Calculated properties

compound, space group, theory, bulk modulus K [GPa], experiment
ordered GeSe0.5S0.5, "P2_1/m, #11", r²SCAN+rVV10, 30, -
Ta4Ba3O12, "P-6m2, #187", r2SCAN meta-GGA, 129, -
MnCoN2, "R3m, #160", r2SCAN meta-GGA, 142, -
Sr3(BO3)P, P63/mmc, r2SCAN meta-GGA, 61, -
RbHTeO3, P-1, r2SCAN meta-GGA, 16, -
ScHf3N2, P-3m1, r2SCAN meta-GGA, 158, -
CuNi2Te4, Fd-3m, r2SCAN meta-GGA, 75, -
Ca4ZnO5, C2/m, r2SCAN meta-GGA, 124, -
AlMg2Sc, "F-43m, #216", r2SCAN meta-GGA, 58, -
schreibersite (triiron phosphide), -, r2SCAN meta-GGA, 178, "bulk modulus = 162.1 GPa (single crystal, 300 K, single-crystal XRD in a diamond anvil cell with neon)"
V4LiO10, "Pmn2_1, #31", r²SCAN+U, 55, -
Ge3As2P, "C2/m, #12", r²SCAN+rVV10, 35, -
VTiH4, "R-3m, #166", r2SCAN meta-GGA, 130, -
CuMg2V2O8, P21/c, r²SCAN+rVV10, 117, -
Sr2Sc2B4O11, "P-1, #2", r2SCAN meta-GGA, 114, -
A15 V3As, -, r2SCAN meta-GGA, 208, -
Cu2NiTeO6, I212121, r²SCAN+U+rVV10, 172, -
V2CeSrO8, "I-4m2, #119", r²SCAN+U+rVV10, 118, -
Ba4P2O, "I4/mmm, #139", r²SCAN+rVV10, 47, -
TiLa2N3, "Immm, #71", r2SCAN meta-GGA, 148, -
ordered Sc0.125Ga0.875N, "Cm, #8", r2SCAN meta-GGA, 187, -
RhLaTe, "F-43m, #216", r2SCAN meta-GGA, 92, -
Rh13Ni3, "Amm2, #38", r2SCAN meta-GGA, 258, -
Al2Co3Si3O12 garnet, -, r²SCAN+U+rVV10, 192, -
Mn2VB4, "Immm, #71", r2SCAN meta-GGA, 256, -
zinc-blende ZnTe, -, r2SCAN meta-GGA, 50, "bulk modulus = 51 GPa (cubic ZnS type, mean cation polyhedral modulus, equals crystal's by symmetry)"
Hf2AlSi2, Pbam, r2SCAN meta-GGA, 143, -
ordered FeGa0.25Al0.75, "Pmmm, #47", r2SCAN meta-GGA, 141, -
calcite-type indium orthoborate, "R-3c, #167", r²SCAN+rVV10, 179, bulk modulus = 158 GPa (synchrotron powder XRD in a diamond anvil cell at room temperature)
AgAsO2, "P2_1, #4", r2SCAN meta-GGA, 27, -
BaNiO2, Cmcm, r²SCAN+U, 85, -
CsK2Au7, Cmmm, r2SCAN meta-GGA, 53, -